First-principles data

Formula & Space group & System & Functional & Remark & Result & lab value \\
\hline
CsRbSnCl6 & F-43m & neutral vacancy on the Rb sublattice, relative to the pure elements, supercell of 36 atoms & LDA & doubtful & E_form 5.89 eV & - \\
Hf3Zr2N5 & R-3m & - & r2SCAN+SOC & - & average DOS within approximately ±0.4 eV of the Fermi level 0.303 states/eV per atom & - \\
Na2CdSiO4 & Pmm2 & - & PBEsol & - & formation enthalpy -1.67 eV/atom & - \\
MoWTe2Se2 & P3m1 & As at the Se position (next to 3 W), 25% As substitution & rev-vdW-DF2 & - & cell parameter a 3.419 angstrom; c lattice constant 13.39 angstrom; average distance from the impurity site to the 3 nearest atoms 2.557 angstrom; volumetric strain based on volume per atom -1.033 % & - \\
GaAl6As7 & Cm & - & PBE & - & cell parameter a 7.025 angstrom; lattice parameter b 4.056 angstrom; c lattice constant 23.29 angstrom & - \\
HfTiSi2 & - & (010) film, about 10 Å thick (on the ordered crystal's own axes) & PBE & - & workfunction 3.94 eV & - \\
HfZrTi2N4 & C2/m & - & r2SCAN+SOC & - & average DOS within approximately ±0.4 eV of the Fermi level 0.392 states/eV per atom & - \\
PtAgCuZn & Pmm2 & (110) surface plane, slab thickness = 4.5 Å & PBEsol & - & E_surf 1.28 J/m2 & - \\
Cu2GeSe3 & Cc & (010) surface, 17.9 Å film & r2SCAN+rVV10 & - & IP 4.93 eV & - \\
AgNiIn & I4mm & - & r2SCAN & - & formation enthalpy 0.05 eV/atom & - \\
aluminum arsenide (AlAs) & - & - & r2SCAN+D3(BJ) & - & V/N 22.6 Å³ per atom & volume 22.67 Å³/atom (diffraction) \\
chromium monophosphide (CrP) & - & thin (100)-oriented layer, ca. 8 Å thick, outermost phosphorus exchanged for antimony & PBEsol & doubtful & average DOS within approximately ±0.2 eV of the Fermi level 0.955 states/eV per atom; spin polarization P close to the Fermi level 4.12 %; maximum local spin moment 1.154 μ_B & - \\
GeSi2C2Sn & P3m1 & N at the C position (site 4 of 4), on 1 of 12 sublattice sites & PBE & - & average DOS within approximately ±0.4 eV of the Fermi level 0.187 states/eV per atom & - \\
TiMoN2 & P-6m2 & - & PBEsol & - & average DOS within approximately ±0.2 eV of the Fermi level 0.433 states/eV per atom; average Fermi velocity 4.487 10⁵ m/s & - \\
PtAu & R-3m & (10-10) surface plane, slab thickness = 4.1 Å & r2SCAN & - & workfunction 5.59 eV & - \\
TiPtS3Te & - & 2D sheet & PBE & - & formation enthalpy -0.72 eV/atom & - \\
CdSnGe2Te2 & R3m & neutral Ge vacancy (next to 1 Cd and 3 Ge), 24-atom cell, from the pure elements & PBE+D3(BJ) & - & E_form 1.08 eV & - \\
tungstic oxide (WO3) & Pm-3m & neutral vacancy on the O sublattice, 32-atom supercell & PBE & doubtful: the moment doesn't fit the electron count, so bands are partly filled on this k-mesh & computed widest gap in the density of states around EF 0.546 eV; computed energy gap between occupied and unoccupied states 0.000 eV & undoped WO3 (phase not stated): band gap 2.8 eV (orthorhombic) \\
CrTaO4 & Cmmm & (100) surface, 6.5 Å film & PBE & - & maximum local spin moment 2.588 μ_B & - \\
HfZrAu4 & C2/m & - & PBEsol & - & closest atom–atom distance 2.864 angstrom & - \\
CoNiSi2 & Pmc21 & neutral vacancy on the Si sublattice (next to 4 Co, 2 Ni and 2 Si), relative to the pure elements, supercell of 32 atoms & PET-OMat-S (machine-learned potential) & - & E_form 2.74 eV & - \\
Cu3Pt & Pm-3m & Rh substituting for Cu, 1 in 24 & r2SCAN & - & average DOS within approximately ±0.4 eV of the Fermi level 0.469 states/eV per atom & - \\
W3Mo & Cmmm & (010) surface plane, slab thickness = 6.7 Å & PBE & doubtful: it includes the strain energy of another functional's geometry & E_surf 3.30 J/m2 & - \\
beta-NaFeO2-type zinc germanium nitride & - & (010) surface plane, slab thickness = 9.6 Å & PBE & - & IP 5.98 eV & - \\